Crystal; Space group; System; Method; Remark; Result; observed
InGa₅P₆; P2; -; MS2; -; "theoretical largest Eg near the Fermi energy 1.874 eV; theoretical electronic gap between occupied and empty levels 1.874 eV"; -
CuH6N2Br; C2/c; -; HSE06+D3(BJ); -; "theoretical largest Eg near the Fermi energy 3.540 eV; theoretical electronic gap between occupied and empty levels 3.540 eV"; -
wurtz-kesterite Li₂CoSnS₄; -; Sb_Co, 1 in every 4 substituted; r²SCAN0; doubtful; theoretical largest Eg near the Fermi energy 1.629 eV; undoped Li2CoSnS4 (monoclinic, Pc): band gap 2.42 eV
W2SSe3; Imm2; -; vdW-DF; -; "theoretical largest Eg near the Fermi energy 1.018 eV; theoretical electronic gap between occupied and empty levels 1.018 eV"; -
GaAlSSe₂; Cc; Al_Ga[0], supercell size: 30 atoms; r²SCAN+D3(BJ); -; "theoretical largest Eg near the Fermi energy 2.776 eV; theoretical electronic gap between occupied and empty levels 2.776 eV"; -
SrNbNO₂; P4mm; -; r²SCAN+SOC; -; "theoretical largest Eg near the Fermi energy 2.006 eV; theoretical electronic gap between occupied and empty levels 2.006 eV"; SrNbNO2 (alloy, I4/mcm): band gap 1.9 eV (optical absorption edge)
Na₃CrCl₆; P3̄1c; -; r²SCAN; -; "theoretical largest Eg near the Fermi energy 2.802 eV; theoretical electronic gap between occupied and empty levels 2.802 eV"; -
Be₂BO₃F; R3̄c; -; HISS; -; "theoretical largest Eg near the Fermi energy 9.127 eV; theoretical electronic gap between occupied and empty levels 9.127 eV"; -
LiCu₃TiTe₄; P4̄3m; Bi_Te, 1 in every 16 substituted; HSE; -; "theoretical largest Eg near the Fermi energy 1.387 eV; theoretical electronic gap between occupied and empty levels 0.000 eV"; undoped LiCu3TiTe4 (P-43m): band gap 1.34 eV (powder, diffuse reflectance)
Cd3HgS4; P-43m; Au substituting for Cd, 1 in 12; HSE; -; "theoretical largest Eg near the Fermi energy 1.179 eV; theoretical electronic gap between occupied and empty levels 0.000 eV"; -
Sr₂AgAuO₄; C2/m; Oᵢ[0], supercell size: 24 atoms; HSE; -; "theoretical largest Eg near the Fermi energy 1.165 eV; theoretical electronic gap between occupied and empty levels 0.755 eV"; -
BaFeS2O8; P-3; -; revPBE0; doubtful; theoretical largest Eg near the Fermi energy 4.812 eV; -
Ga8Te3S5; P1; Se substituting for S (site 4 of 5), 1 in 10; PBEsol+D3; -; "theoretical largest Eg near the Fermi energy 0.331 eV; theoretical electronic gap between occupied and empty levels 0.331 eV"; -
Ba₂CuWO₆; I4/mmm; -; GGA-PBEsol; doubtful; theoretical largest Eg near the Fermi energy 0.729 eV; -
scheelite-type SrMoO₄; -; Ba_Sr, 1 in every 8 substituted; DD-r²SCANH; -; "theoretical largest Eg near the Fermi energy 6.686 eV; theoretical electronic gap between occupied and empty levels 6.686 eV"; -
stannite Cu2HgSiTe4; I-42m; In substituting for Cu, 1 in 8; HSE; -; "theoretical largest Eg near the Fermi energy 0.559 eV; theoretical electronic gap between occupied and empty levels 0.000 eV"; -
In₂AlN₃; R3; V_Al[0] (site 1 of 2), supercell size: 24 atoms; TPSSh; doubtful; "theoretical largest Eg near the Fermi energy 0.593 eV; theoretical electronic gap between occupied and empty levels 0.593 eV"; -
PtCuPS₂; Cmc2₁; Ni_Pt, 1 in every 6 substituted; HSE; -; "theoretical largest Eg near the Fermi energy 0.379 eV; theoretical electronic gap between occupied and empty levels 0.379 eV"; -
LiI; Fm-3m; S substituting for I, 1 in 27; AM05; -; "theoretical largest Eg near the Fermi energy 4.275 eV; theoretical electronic gap between occupied and empty levels 0.000 eV"; undoped LiI (rock salt, Fm-3m): band gap 6.1 eV (mostly low-temperature values)
Na₂LiTlCl₆; R3; V_Na[0] (site 2 of 2), supercell size: 40 atoms; HSE; doubtful: the run may have ended in a false, metastable or unconverged electronic or spin state; "theoretical largest Eg near the Fermi energy 3.656 eV; theoretical electronic gap between occupied and empty levels 0.000 eV; largest local spin magnetic moment μ_spin 0.078 μ_B"; -
SbBO3; -; P substituting for Sb in a sheet, 1 in 6; HISS; -; "theoretical largest Eg near the Fermi energy 5.324 eV; theoretical electronic gap between occupied and empty levels 5.324 eV"; -
Pb₅CdSe₃Te₃; P1; V_Pb[0] (next to 5 Se and 1 Te), supercell size: 24 atoms; DFT-LDA; -; "theoretical largest Eg near the Fermi energy 0.696 eV; theoretical electronic gap between occupied and empty levels 0.000 eV"; -
ZrSn₃SSe₇; P1; N_Se (site 1 of 7), 1 in every 14 substituted; HSE06+D3(BJ); -; "theoretical largest Eg near the Fermi energy 0.661 eV; theoretical electronic gap between occupied and empty levels 0.000 eV"; -
Sr₂LaInTe₄; P2/m; Se_Te (next to 2 In, 1 La and 3 Sr), 1 in every 16 substituted; HSE; -; "theoretical largest Eg near the Fermi energy 0.512 eV; theoretical electronic gap between occupied and empty levels 0.512 eV"; -